Computed values

platinum, -3.6% uniaxial strain along [001], other dimensions held | PBEsol | density of states within about 0.2 eV of the Fermi level: 1.712 states/eV per atom | mean Fermi velocity: 4.429 10⁵ m/s | energy relative to the unstrained cell: 22.59 meV/atom | uniaxial stress, positive in tension: -14.23 GPa
GeGa2Se4, nanosheet | rev-vdW-DF2 | density of states within about 0.2 eV of the Fermi level: 0.213 states/eV per atom
tetragonal ordered AlAs0.8Sb0.2 (space group I-4), +2.25% uniaxial strain along [001] | PBEsol | volume: 24 Å³ per atom
C14H10 (space group P21), at 3 GPa | MACE-MPA-0+D3(BJ) (machine-learned potential) (remark: doubtful: it relaxed to a cell whose proportions differ from the given one's by over 8%) | volume: 8 Å³ per atom [measured: C14H10 (P21) at ambient pressure: volume = 10.09 Å³/atom (diffraction)]
tetragonal Ag5Li3 (space group P4/mmm), -1% biaxial strain in the (110) plane | v2-sregTM | density of states within about 0.2 eV of the Fermi level: 0.345 states/eV per atom
tetragonal MgLaIrGe2 (space group I-4m2), +3.6% uniaxial strain along [001] | LDA | density of states within about 0.2 eV of the Fermi level: 0.509 states/eV per atom
orthorhombic CaY2Au2AgIn3 (space group Amm2) | HSE06 | theoretical band gap: 0.0 eV
triclinic C16H12N2O8PtS4 (space group P-1) | r2SCAN+D3(BJ) (remark: without LO-TO splitting) | top optical phonon: 3245 cm⁻¹